Compound, Space group, Functional, Remark, Result, experiment
BaLaCu2O4, "I-42m, tetragonal", PBE, -, net moment 0.00 μB/atom, -
NaNd2RuO6, "P21/c, monoclinic", HSE06, 4f levels left out, calculated least direct gap 2.88 eV, -
K2MgAs2, P-421m, HSEsol, -, calculated least direct gap 1.66 eV; density 3.10 g/cm³; energy above competing phases 174 meV/atom, -
cesium nonachlorodibismuthate (Cs3Bi2Cl9), "P-3m1, trigonal", HSE06 with spin-orbit coupling, -, calculated band gap 2.73 eV, Cs3Bi2Cl9 (Pnma): optical gap 3.28 eV (spectroscopic ellipsometry)